* NbHfO4 [Cmmm]: LAK (remark: doubtful: it includes the strain energy of another functional's geometry) ΔE (vs. P-4m2 phase) -78.60 meV/atom
* ZnSe [P4/nmm]: GW (G0W0@PBEsol) computed band gap Eg 2.50 eV; vs experiment: ZnSe (F-43m): band gap 2.69 eV
* PbMgF4 [Pmn21]: DFT-PBE me* 1.79 mₑ
* InSb [Immm]: PET-OMat-S (machine-learned potential) average volume per atom 28.2 Å3/atom; vs experiment: InSb (F-43m): volume 34.12 Å³/atom (diffraction)
* ZrTiSr2O6 [P4/mmm]: r²SCAN+rVV10 me* 0.65 mₑ
* PdFe3Li3O8 [R-3m], +1.6% biaxial strain in the (0001) plane: hybrid DFT (HSE06) maximum site-projected spin moment 4.206 Bohr magnetons
* hexagonal LiI, -1.5% biaxial strain in the (0001) plane: DFT-PBE me* 0.34 mₑ
* α-Ti: EAM (force field) average volume per atom 17.9 Å3/atom; vs experiment: volume 17.66 Å³/atom (diffraction)
* Zn2Hg2Cd3Te7 [R3m], +0.75% biaxial strain in the (0001) plane: PW91 average volume per atom 34.0 Å3/atom
* HfS2, 2D slab, +1.5% uniaxial strain in its plane, at right angles to a shortest lattice vector: DFT-PBEsol valence band maximum below the vacuum level 6.30 eV
* HgZn3Se4 [Pm]: Stillinger-Weber (force field) average volume per atom 24.0 Å3/atom
* MgCuS2 [P-4m2]: DFT (LDA) (remark: without LO-TO splitting) highest-frequency Γ mode without LO–TO splitting 363 cm^-1
* NiFeO3 [R-3], +1% biaxial strain in the (10-10) plane: DFT-PBE mean density of states in a window of roughly ±0.2 eV centred on EF 0.632 states/eV per atom, maximum site-projected spin moment 1.325 Bohr magnetons, E_strain 1.727 meV/atom, direction-averaged in-plane stress σip (positive for tension) 3.212 GPa
* HfZrGa [Ima2]: PET-OMAD-S (machine-learned potential) polycrystalline shear modulus in the Voigt-Reuss-Hill approximation 53.14 GPa, aggregate Young's modulus Y (VRH) 136.6 GPa
* Z-phase CrNbN, +1.2% biaxial strain in the (001) plane: PET-OMat-S (machine-learned potential) average volume per atom 11.5 Å3/atom; vs experiment: unstrained CrNbN (P4/nmm): volume 11.36 Å³/atom (diffraction)
* AsI3 [R-3], -1.6% uniaxial strain along [1-100]: rev-vdW-DF2 average volume per atom 36.5 Å3/atom; vs experiment: unstrained AsI3 (R-3): volume 40.19 Å³/atom (diffraction)
* Co4InAuSe8 [F-43m]: DFT-PBEsol average volume per atom 19.0 Å3/atom
* CuTe, 2D slab, +4.5% biaxial strain in its plane: DFT-PBEsol vacuum work function 4.79 eV
* TaRuCoNi [F-43m]: DFT (LDA) magnetic moment per atom 0.46 μ_B/atom
* Cr9YSi4 [I4/mcm]: DFT-PBE maximum site-projected spin moment 0.000 Bohr magnetons
* HfGe3O8 [Cmmm]: DFT-PBE average volume per atom 10.5 Å3/atom
* CoIr [R-3m], -0.75% biaxial strain in the (0001) plane: DFT-PBE (remark: not the ground state) computed band gap Eg 0.00 eV
* PtCo5Mn2 [P4/mmm]: LAK mean density of states in a window of roughly ±0.2 eV centred on EF 0.672 states/eV per atom, spin polarization ratio near the Fermi energy -54.11 %, maximum site-projected spin moment 3.334 Bohr magnetons
* 2H-GaCuO2 [P63/mmc], +2% biaxial strain in the (0001) plane: DFT-PBEsol average volume per atom 11.2 Å3/atom; vs experiment: unstrained GaCuO2 (R-3m): volume 11.32 Å³/atom (diffraction)
* Pb2Cs2Cl3Br3 [P4mm]: DFT-PBEsol ρ_calc 4.446 g/cc, mean nearest-neighbor separation 3.038 Å, lattice constant a 5.755 Å, c 11.57 Å
* MgZnO2 [Ima2], +0.75% uniaxial strain along [010]: MACE-MPA-0 (machine-learned potential) E_strain 0.260 meV/atom, uniaxial stress (tension positive) 0.904 GPa
* MoWTe4, 2D slab, +4% biaxial strain in its plane: PW91 valence band maximum below the vacuum level 4.68 eV
* AlGaN2 [P3m1], +1.5% biaxial strain in the (0001) plane: r²SCAN+D4 computed minimum vertical band gap 3.232 eV
* InGa4As2Sb3 [R3m]: PET-MAD-S 1.6 (machine-learned potential) average volume per atom 27.6 Å3/atom
* MgTl3 [P63/mmc], +3% uniaxial strain along [11-20]: DFT (LDA) c 5.343 Å, ρ_calc 10.49 g/cc, mean nearest-neighbor separation 3.243 Å, smallest first-neighbour distance of magnesium 3.242 Å, longest center-to-vertex distance in the Mg coordination polyhedron 3.401 Å, avg. transverse strain εT -1.394 %
* Zr2FePt3 [R-3m]: EAM (force field) average volume per atom 16.7 Å3/atom
* In4Ga2P3As3 [Cm], -1% uniaxial strain along [001]: PET-OMat-S (machine-learned potential) average volume per atom 25.9 Å3/atom